Calculated properties

Compound  Symmetry  System  Theory  Result  experiment
Bi2Na4Sr  #141  -  G0W0 from r²SCAN (with r²SCAN's spin-orbit coupling added)  calculated least direct gap by G0W0 with spin-orbit coupling 0.77 eV; calculated excess of the least direct gap over the band gap by G0W0 with spin-orbit coupling 0.00 eV  -
zinc-blende BeSe  F-43m  -  HSE06  formation energy -0.94 eV per atom  -
GeS3Si  #14  -  HSE06  calculated band gap 2.89 eV  -
Al3GeMgN5  #20  -  DD-r²SCANH with spin-orbit coupling  excess of the least direct gap over the band gap by DD-r2SCANH 0.03 eV  -
BBeO3  #14  -  r2SCAN  bulk modulus 78 GPa  -
(118) FeNi2 surface  #141  -  r2SCAN  surface energy 2.40 J/m²  -
FeNbO4  #60  -  r²SCAN+U, with HSE06's ε∞  highest vibration at Γ, with the longitudinal shift 855 cm⁻¹  -
S2Sc2Se2Te3Y2  #2  temperature: 300  r2SCAN  mean lattice thermal conductivity with one isotope of each element at 300 K by the Boltzmann equation in r2SCAN 2.01 W/(m K); share of the heat-carrying phonons' scattering that is by four-phonon collisions at 300 K by the Boltzmann equation in r2SCAN 11.1 %; free path beyond which half of the heat is carried at 300 K by the Boltzmann equation in r2SCAN 11.3 nm; lattice thermal conductivity along a at 300 K by the Boltzmann equation in r2SCAN 2.46 W/(m K); lattice thermal conductivity along b at 300 K by the Boltzmann equation in r2SCAN 2.36 W/(m K)  -
Al3Ga4Ge14P7  #25  -  r2SCAN  volume 21.6 Å³ per atom  -
ScSeTe3Y  #2  temperature: 600, bands: hse06, carriers: electrons, doping: 19  strained cells' stresses (r²SCAN)  longitudinal modulus, as AMSET was given it 73 GPa  -
Y3N2Cl  P63/mmc  -  r2SCAN  root-mean-square Fermi velocity 4.47 10⁵ m/s; plasma frequency along a 3.44 eV; plasma frequency along b 3.44 eV; plasma frequency along c 1.35 eV  -
LuOSi3  #164  temperature: 300  r²SCAN+rVV10  lattice thermal conductivity along c at 300 K by the Boltzmann equation in r2SCAN 4.51 W/(m K)  -
Al2CGa  #156  -  PBEsol  density 4.06 g/cm³; energy above competing phases 28 meV/atom; states at Fermi level 0.15 per eV per atom  -
V2GeC  P63/mmc  wavelength: 1000, thickness: 10  r²SCAN, from the optical spectrum  plasma energy of the free electrons 4.16 eV  -
(20-3) O12Sb4Si3 surface  #5  -  r2SCAN  surface energy 0.75 J/m²  -
C4SrW4  #87  -  r2SCAN  calculated band gap 0.00 eV  -
CoFe2S3  #59  -  r2SCAN  bulk modulus 24 GPa  -
Be2O4Si  #31  -  r2SCAN  shear modulus 99 GPa; Young's modulus 239 GPa  Be2O4Si (R-3): shear modulus 98.9 GPa (isotropic average of measured elastic constants)
Ni2O8PbV2  #110  temperature: 300  r²SCAN+U  share of the heat-carrying phonons' scattering that is by four-phonon collisions at 300 K by the Boltzmann equation in r2SCAN+U 6.0 %; free path beyond which half of the heat is carried at 300 K by the Boltzmann equation in r2SCAN+U 49.1 nm  -
LiScPt2Be8  R3m  temperature: 300, mass of: Sc, mass: 175.0  Boltzmann equation in PET-MAD, on a structure that the potential relaxed and DFT didn't, with Sc's mass set to 175  mean lattice thermal conductivity at 300 K by the Boltzmann equation in a learned potential, with one element's mass changed 6.18 W/(m K); lattice thermal conductivity in its best direction at 300 K by the Boltzmann equation in a learned potential, with one element's mass changed 6.77 W/(m K); lattice thermal conductivity in its worst direction at 300 K by the Boltzmann equation in a learned potential, with one element's mass changed 5.01 W/(m K); ratio of the best direction's lattice thermal conductivity to the worst's at 300 K by the Boltzmann equation in a learned potential, with one element's mass changed 1.35; mean lattice thermal conductivity with one isotope of each element at 300 K by the Boltzmann equation in a learned potential, with one element's mass changed 6.24 W/(m K); mean width of the phonons, as a share of their frequency, at 300 K by the Boltzmann equation in a learned potential, with one element's mass changed 1.10 %  -
L-FOSb  -  -  r2SCAN  bulk modulus 19 GPa  -
body-centered orthorhombic BeH2  -  -  HSE06  magnetic moment 0.00 μB per atom  -
ordered Cu2Cd0.5Zn0.5O4  #216  -  r2SCAN  magnetic moment 0.57 μB per atom  -
Al2Sb6Sr5  #55  temperature: 300, bands: hse06, carriers: electrons, doping: 19  strained cells' stresses (r²SCAN+rVV10)  longitudinal modulus, as AMSET was given it 76 GPa  -
Zn2In3GaO8  R-3m  temperature: 300, bands: hse06, carriers: electrons, doping: 19  strained cells' levels (r²SCAN, without spin-orbit coupling)  electrons' deformation potential 5.5 eV  -
O6V2Zn  #60  -  r2SCAN  formation energy -2.32 eV per atom  -
Ge3SeTe2  #62  -  r²SCAN+rVV10  volume 26.9 Å³ per atom  -
AlLi2Nb2O10V  #87  -  r²SCAN, of the electrons alone, at long wavelengths  birefringence 0.122; refractive index 2.144  -
CaN2  #166  -  vdW-DF3-opt2  calculated band gap 0.31 eV  -
TaWN  P4/nmm  -  Meep, on r²SCAN  contrast of the mask's dense lines 95.3 %; mask's difference in best focus between two pitches 5.5 nm  -
MnV4O10  C2  -  r²SCANh  formation energy -2.55 eV per atom  -
KBa2CrNbReO9  P63mc  -  r2SCAN  density 6.57 g/cm³; energy above competing phases 37 meV/atom; cohesive energy 5.84 eV/atom; states at Fermi level 0.26 per eV per atom  -